DFT results

1. ZrHfCN in P4/mmm, neutral Zr vacancy, 32-atom cell: GGA-PBE DOS near EF (about ±0.4 eV) 0.229 states/eV per atom
2. Al2InSb3(11-20) surface in P3m1, 9.0 Å film: r²SCAN valence band maximum below the vacuum level 5.01 eV
3. GaP (gallium phosphide), slab cut parallel to the (110) plane, about 10 Å thick: GGA-PBEsol valence band maximum below the vacuum level 5.32 eV
4. WVN2 in P-6m2: GGA-PBE a 2.829 Å, c-axis lattice parameter 5.502 Å, ρ_calc 11.44 g cm⁻³, average distance from each atom to its closest neighbor 2.126 Å, shortest interatomic distance 2.116 Å
5. wurtzite AlN in P63mc, (10-10) surface, 5.4 Å film: GGA-PBE surface energy per unit area 1.96 J/m2
6. Sr2ZrSnO6 in C2/m: MACE-MPA-0+D3(BJ) (machine-learned potential) Hill shear modulus 75.73 GPa, Hill Young's modulus EH 194.8 GPa, max. Γ phonon freq. (computed cell) 737.5 cm^-1, formation energy referenced to the Imma phases of SrSnO3 and SrZrO3 -15.96 meV per atom
7. TiCdCu2S4 in I-42m: GGA-PBEsol E_form -0.73 eV/atom
8. GaInSe2 in R3m: PET-MAD-S 1.6+D3(BJ) (machine-learned potential) Hill shear modulus 17.78 GPa, Hill Young's modulus EH 44.70 GPa, single-crystal elastic constant C11 80.92 GPa, single-crystal elastic constant C12 23.51 GPa, single-crystal elastic constant C13 12.41 GPa, single-crystal elastic constant C33 38.64 GPa
9. TiZrSr2O6(1 0 0) surface in I4/m, 5.6 Å film: GGA-PBE theoretical bandgap 3.61 eV
10. O'3-sodium nickel oxide in C2/m, neutral interstitial O, 36-atom cell: GGA-PBE net magnetic moment of the simulation cell (spin only) 9 μ_B, highest spin moment of any atom 0.930 μ_B
11. gupeiite (triiron silicide): GGA-PBEsol DOS near EF (about ±0.4 eV) 0.833 states/eV per atom, spin polarisation in the vicinity of the Fermi level 14.32 %, highest spin moment of any atom 2.449 μ_B [observed: ordered moment 1.35 μB (DO3 ordered, for Fe, polarized neutron diffraction)]
12. SnIn2Cd3O8 in P1, Hg atom occupying an In lattice site (7-fold site), 1 in 4: GGA-PBEsol a 3.442 Å, unit cell dimension b 6.432 Å, c-axis lattice parameter 9.375 Å, avg. dopant–NN distance (7 neighbors) 2.485 Å, volumetric strain based on volume per atom 1.550 %
13. Co3Si2(11-20) surface in P-6m2, 7.5 Å film: GGA-PBEsol average distance from each atom to its closest neighbor 2.263 Å, extent of the slab's atomic coordinates along the surface normal 5.917 Å, shortest interatomic distance 2.151 Å
14. Al5Ga3As8 in Cm: GGA-PBE me* 0.07 mₑ
15. SnSb in I-4m2, (100) surface, 12.1 Å film: GGA-PBE surface energy per unit area 0.28 J/m2
16. TiSSe, 2D sheet: GGA-PBEsol a 3.361 Å, average distance from each atom to its closest neighbor 2.461 Å, vertical distance between the top and bottom atoms 3.112 Å, average distance from Se to its 3 nearest neighbors 2.577 Å
17. In4Se3S in P3m1: PET-OMat-S+D3(BJ) (machine-learned potential) E_form -0.51 eV/atom
18. Pb3Se2Te in Immm, neutral antisite Se on the Pb sublattice (site 1 of 2), 30-atom cell: WC theoretical widest DOS gap near the Fermi level EF 0.227 eV, theoretical gap between the highest occupied and lowest unoccupied levels 0.227 eV
19. Cs2GeI6 in Fm-3m: GGA-PBEsol volume 40.3 Å^3/atom
20. Ru4Te5Se3 in R3: PET-OMat-S (machine-learned potential) volume 20.8 Å^3/atom
21. Sn2Co3Mn3 in Amm2: GGA-PBE E_form 0.09 eV/atom
22. InSc2Y2N5 in C2/m, neutral Y vacancy, 30-atom cell: GGA-PBEsol theoretical widest DOS gap near the Fermi level EF 1.327 eV, theoretical gap between the highest occupied and lowest unoccupied levels 0.000 eV
23. Mg3Sc in Pm-3m, (111) surface, 10.3 Å film: WC (remark: doubtful: it includes the strain energy of another functional's geometry) surface energy per unit area 0.92 J/m2
24. TiHf2C3 in I4/mmm: r²SCAN a 3.224 Å, c-axis lattice parameter 13.61 Å, ρ_calc 10.35 g cm⁻³, average distance from each atom to its closest neighbor 2.222 Å, shortest interatomic distance 2.213 Å